PBEsol run on TaAl (Cmmm) (remark: doubtful: it includes the strain energy of another functional's geometry) finished: ΔH_f = -0.22 eV per atom [expt.: TaAl (phase not stated): formation enthalpy = -19.2 kcal/mol (298 K)]
PBEsol run on Ni4Co2Fe (#166) finished: ΔH_f = 0.00 eV per atom
PBE+D3(BJ) run on SnZrS2Se2 (#6) finished: ΔH_f = -0.92 eV per atom
r2SCAN run on InPtLa (#189) finished: ΔH_f = -1.11 eV per atom
LDA run on B2O3 (#167) (remark: doubtful: it includes the strain energy of another functional's geometry) finished: ΔH_f = -2.62 eV per atom [expt.: B2O3 (phase not stated): formation enthalpy = -302 kcal/mol, or -2.619 eV/atom (298 K, crystalline)]
r2SCAN run on TaSiC2 (#160) finished: ΔH_f = -0.02 eV per atom
TPSS run on Al3As2Sb (#44) (remark: doubtful: it includes the strain energy of another functional's geometry) finished: ΔH_f = -0.35 eV per atom
PBEsol run on Li6Sb2Se3S3 (#1) finished: ΔH_f = -0.89 eV per atom
r2SCAN run on Sn4Ni3 (#12) finished: ΔH_f = -0.18 eV per atom [expt.: formation enthalpy = -168 kJ/mol]
PBEsol run on Si3GeSn2 (P3m1) finished: ΔH_f = 0.12 eV per atom
LDA run on Mo4Te3S5 (Cm) (remark: doubtful: it includes the strain energy of another functional's geometry) finished: ΔH_f = -0.78 eV per atom
LDA run on PtZrHf2S8 (#2) finished: ΔH_f = -1.40 eV per atom